First-principles data

Task: estimate the DFT-HSE06 result for RaGe2Br6 in Cmmm.
Answer: calculated band gap 0.9 eV

Task: estimate the DFT-HSE06 result for ZnCaSi in F-43m.
Answer: calculated band gap 0.0 eV

Task: estimate the DFT-r2SCAN result for CuCa2H3 in Immm.
Answer: calculated band gap 0.0 eV

Task: estimate the GW (G0W0 from r2SCAN) result for VLi3O4 in Pmn2_1.
Answer: calculated band gap 7.0 eV
In the lab, it shows an optical gap of 3.87 eV (single crystal, UV-visible transmission edge).

Q: What does G0W0 with spin-orbit coupling give for CsAsH2 in Amm2?
A: The calculated band gap is 3.4 eV.

Task: estimate the DFT-HSE06 result for W2Se3S in P-6m2.
Answer: calculated band gap 1.2 eV

Task: estimate the DFT-HSE06 result for CdKAs in P4/nmm.
Answer: calculated band gap 0.9 eV

Task: estimate the r2SCAN+rVV10 result for Na2Ge3O7 in Cmc2_1.
Answer: calculated band gap 3.8 eV